With PBE, we obtain for ScCoSi3 (Cmmm) an enthalpy of formation of -0.61 eV per atom. Experiment gives CdS (P63mc) a volume of 25.12 Å³/atom (diffraction). Calculations on wurtzite CdS (P6$_{3}$mc) with r2SCAN yield a volume of 25.4 A^3/atom. Calculations on LiPS$_{3}$ (C2/m) with r2SCAN yield a density of 2.10 g/cc, a decomposition energy ΔE$_{d}$ (compound minus competing phases) of 16 meV atom⁻¹ and a crystal binding energy relative to isolated atoms of 3.44 eV per atom. Calculations on B2 PdAl (Pm-3m) with r2SCAN yield a modulus of rigidity of 60 GPa and a Young's modulus of 161 GPa. With r2SCAN, we obtain for Fe$_{2}$Ir (P4/nmm) an enthalpy of formation of -0.17 eV per atom. With HSE06, we obtain for Sr$_{2}$MgP$_{2}$ (P2$_{1}$/c) a calculated E$_{g}$^dir of 2.42 eV. With r2SCAN, we obtain for Sc$_{2}$NiAl$_{4}$Si$_{2}$ (I4/mmm) an enthalpy of formation of -0.60 eV per atom. Calculations on Mg₃SmLi₄ (Cmcm) with r2SCAN yield a density of 2.27 g/cc, a decomposition energy ΔE$_{d}$ (compound minus competing phases) of 70 meV atom⁻¹ and a total density of states (TDOS) at E$_{F}$ of 0.59 per eV per atom. With r2SCAN, we obtain for SrPt$_{2}$Zn$_{2}$ (I4/mmm) (spin-paired calculation) a density of 10.25 g/cc, a crystal binding energy relative to isolated atoms of 3.97 eV per atom and a total density of states (TDOS) at E$_{F}$ of 0.32 per eV per atom. With PBE, we obtain for RbNbF$_{6}$ (I4$_{1}$) a density of 1.70 g/cc, a decomposition energy ΔE$_{d}$ (compound minus competing phases) of 52 meV atom⁻¹ and a crystal binding energy relative to isolated atoms of 4.98 eV per atom. Calculations on CaMn$_{4}$Zn$_{4}$Ge$_{4}$ (Imm2) with r2SCAN yield a net magnetic moment μ of 0.00 μB per atom. With HSE06, we obtain for CuAl$_{2}$Cl$_{7}$ (P-42$_{1}$m) a calculated band gap E$_{g}$ of 4.49 eV.